Simulation summary

r²SCAN+rVV10 predicts that ClCuTe2 (P21/c) has a density of 5.40 g/cm³, an energy above competing phases of -46 meV/atom and a cohesive energy of 2.98 eV/atom. r2SCAN gives rocksaline MgN2W a net moment of 0.00 μB per atom. r²SCAN+rVV10 predicts that BaSi (Cmcm) (no spin) has an energy of formation of -0.56 eV per atom. Experimentally, BaSi (Cmcm) has a formation enthalpy of -100.2 kJ/mol (powder, Knudsen effusion vapour pressures). PBE gives a surface of HO–Si(NH)–O–Si–CH3 dimer units strained to ε = +1.5% an ionisation energy of 3.86 eV. r2SCAN gives chalcopyrite CuGaS2 a net moment of 0.00 μB per atom. r²SCAN+rVV10 predicts that gallium zirconium selenide (GaZrSe) (P4/nmm) has a volume of 19.2 Å³ per atom. r2SCAN predicts that Ba3(AsO4)2 (R-3m) has an electronic permittivity by r2SCAN of 3.29. vdW-DF-cx predicts that AgTi2S4 (P3m1) has a volume of 17.8 Å³ per atom. r²SCAN+rVV10 predicts that a F7O4Ta3(001) slab (C2/m) has an ionization potential of 10.62 eV. r²SCAN predicts that ZnTe grown at 1000 °C (anion share 0.2) with P at a doping level of 10^19.1 cm⁻³ (remark: in holes, at the solubility limit) has a log10 of the doping limit per cm³ of 20.45. a learned potential, Reuss's bound at 300 K, on a structure that the potential relaxed and DFT didn't predicts that Li11Ir7Pt4Ga22 intermetallic (C2/m) has a Reuss bulk modulus at 300 K by a learned potential of 123.7 GPa. HSE06 with spin-orbit coupling predicts that lead indium bromide (PbInBr3) (Cmcm) has an excess of the least direct gap over the band gap with spin-orbit coupling in HSE06 of 0.00 eV. r2SCAN gives Bi4Si9O24 (P-6) a net moment of 0.00 μB per atom. r2SCAN predicts that ScNi3 (Pm-3m) has a density of 7.41 g/cm³, an energy above competing phases of 38 meV/atom, a cohesive energy of 4.86 eV/atom and a states at Fermi level of 0.72 per eV per atom. r²SCAN+rVV10 gives barium cadmium antimonide (BaCd2Sb2) (P-3m1) an energy of formation of -0.68 eV per atom. r2SCAN gives Sm2O2(SO4) (C2/c) (remark: 4f moments left out) a net moment of 0.00 μB per atom.